formula  symmetry  system  measured  theory  remark  result
SnCdSeTe  R3m  neutral V_Sn center, supercell of 28 atoms  -  SCAN  -  N(E) within ~0.4 eV of EF 0.255 states/eV per atom
SiSn  Cm  (010) surface, 6.3 Å film, hydrogen-capped  -  PET-MAD-S 1.6 (machine-learned potential)  -  surface energy referenced to the bulk and molecular H2 0.346 J/m^2
lithium sulfide (Li2S)  Immm  Cl_S center, +3.6% (110) epitaxial strain, dopant fraction 1/16  -  r²SCAN  doubtful  net spin magnetic moment per cell 0.001 μB; largest atomic spin magnetic moment 0.000 μB
Ba2SbVO6  Pm  -  -  GGA-PBE  -  N(E) within ~0.4 eV of EF 0.151 states/eV per atom; spin polarization around the Fermi energy 63.11 %; largest atomic spin magnetic moment 0.605 μB
In3GaP2Sb2  Fmm2  -  -  GGA-PBEsol  -  formation energy per atom -0.1 eV/atom
SnPtS2Se2  P3m1  Sb substituting for Sn, 1 in 4  -  GGA-PBE  doubtful: it includes the strain energy of another functional's geometry  ΔE_sub 0.8 eV
α-molybdenum ditelluride  -  2D sheet, 2-layer  MoTe2 (P63/mmc): electron affinity 4.14 eV (film, 5.6 nm, UPS valence edge combined with the Tauc gap)  vdW-DF-cx  -  conduction band minimum below the vacuum level 4.0 eV
alpha-cristobalite silica  P4_32_12  (0 0 1) surface plane, 5.3-Å-thick slab  SiO2 (amorphous): ionisation energy 9.4 eV  GGA-PBEsol  -  valence band maximum below the vacuum level 7.6 eV
rock-salt MgSe  Fm-3m  -  -  r2SCAN+D3(BJ)-ATM  -  average volume per atom 20 Å³ per atom
In2SbBi  R3m  (11-20) surface plane, 9.5-Å-thick slab  -  PW91  doubtful: it includes the strain energy of another functional's geometry  specific surface energy 0.3 J/m^2
Ba3ZrRu2O9  P63/mmc  -  -  GGA-PBE  -  N(E) within ~0.4 eV of EF 0.417 states/eV per atom; spin polarization around the Fermi energy -26.77 %; largest atomic spin magnetic moment 0.622 μB
scheelite-type zirconium germanate  -  (0 0 1) surface plane, 5.3-Å-thick slab  -  GGA-PBEsol  -  valence band maximum below the vacuum level 7.4 eV
PdNiGeSi  Pmn21  -  -  SevenNet-l3i5 (machine-learned potential)  -  lowest Γ-point phonon frequency excluding acoustic modes (imaginary reported as negative) 77.80 cm-1
lautite (CuAsS)  Pnma  neutral S vacancy, 24-atom cell  -  GGA-PBEsol  -  average displacement of first-nearest-neighbor atoms away from the defect site 0.261 angstrom; maximum host-atom displacement Δr_max 0.507 angstrom
GaAlN2  P3m1  -  -  GGA-PBE  -  calculated Eg^dir 2.657 eV
palladium monosilicide (PdSi)  P2_13  Ga_Si center, sublattice concentration 1/16  -  optB88-vdW  -  N(E) within ~0.4 eV of EF 0.358 states/eV per atom